crystal	symmetry	system	method	remark	result	experiment
Cu3TaS2Te2	Cmm2	-	PET-OMat-S (machine-learned potential)	-	cell volume per atom 23.9 Å³/atom	-
CdCu3O6Zn2	P3m1, #156	-	MACE-MPA-0 (machine-learned potential)	-	cell volume per atom 12.7 Å³/atom	-
CHf2N2Zr	I4mm, #107	-	DFT (PBEsol)	-	cell volume per atom 11.8 Å³/atom	-
CdSiSr	P6_3/mmc, #194	using the SrZnSi cell parameters	BEEF-vdW	without LO-TO splitting	ω_max(Γ) 338 cm⁻¹	-
Sn3SSe2	C2/c	-	r2SCAN meta-GGA	-	cell volume per atom 26.3 Å³/atom	-
dimagnesium silicide (Mg2Si)	Fm-3m, #225	-	DFT (PBEsol)	-	cell volume per atom 21.1 Å³/atom	volume 21.22 Å³/atom (diffraction)
Al3InSe4	Pm-3m, #221	-	MACE-MPA-0 (machine-learned potential)	-	Voigt–Reuss–Hill shear modulus 22.40 GPa; VRH-averaged elastic modulus E 58.87 GPa; highest Gamma-point phonon wavenumber of the calculated cell 169.8 cm⁻¹; mixing enthalpy with respect to Fm-3m InSe and Fm-3m AlSe 44.74 meV atom⁻¹; VRH Poisson's ratio 0.314; aggregate compressional wave velocity V_P 4.138 km s⁻¹	-
Ge4MoTaTi6	C2/m, #12	-	DFT-LDA	-	density of states N(E) averaged over approximately E_F ± 0.4 eV 0.746 states/eV per atom	-
Al2Ni	P-3m1, #164	-	HSE06 hybrid DFT	-	density of states N(E) averaged over approximately E_F ± 0.2 eV 0.285 states/eV per atom; Fermi-surface average of v_F 8.029 10⁵ m/s	-
AgHgMg2Zn2	C2/m, #12	(001) in-plane biaxial strain of +0.75%	HSE06 hybrid DFT	-	cell volume per atom 18.8 Å³/atom	-
C2InSbV4	P-6m2, #187	-	DFT (PBEsol)	-	formation energy per atom -0.39 eV per atom	-
Au2Cu3Sn	C2/m, #12	-	r2SCAN meta-GGA	-	bulk modulus 113 GPa	-
Ba3Pd3Zn3GaSi2	Cm	-	DFT (PBEsol)	-	bulk modulus 57 GPa	-
Pd2Re	Cmcm, #63	-	r2SCAN+SOC	-	density of states N(E) averaged over approximately E_F ± 0.2 eV 0.704 states/eV per atom	-
RuTa3	P4/mmm, #123	-	DFT (PBEsol)	-	intrinsic resistivity at 300 K 7.9 micro-ohm cm	-
hcp aluminium	-	uniaxial strain ε = -1.6% along [0001]	HISS	without LO-TO splitting	ω_max(Γ) 333 cm⁻¹	-
Au2BaO4	I4_1/a, #88	-	HISS+SOC	-	cell volume per atom 15.1 Å³/atom	volume 15.14 Å³/atom (diffraction)
Se5SnZn4	I-4m2, #119	-	PBEsol+D3(BJ)+U	-	hole effective mass (harmonic mean over directions) 1.137 m0	-
C15 Co2Nb	Fd-3m, #227	(001) in-plane biaxial strain of +2%	r2SCAN meta-GGA	-	lowest zone-centre optic mode frequency (negative when imaginary) -79.81 cm⁻¹	-
In3Ga4SbAs6	Cm	-	r2SCAN meta-GGA	-	lowest zone-centre optic mode frequency (negative when imaginary) 38.47 cm⁻¹	-
CuInLa2Si2	P-6m2, #187	-	r2SCAN+D4	-	formation energy per atom -0.62 eV per atom	-
Cs2PbS4Th	P2/m, #10	-	r2SCAN+SOC	doubtful	hole effective mass (harmonic mean over directions) 0.590 m0	-
CdMgS4Zn2	Amm2, #38	-	r2SCAN meta-GGA	without LO-TO splitting	ω_max(Γ) 348 cm⁻¹	-
CdH6NaSc	P-6, #174	-	MGGAC	-	electron effective mass m* 0.56 m0	-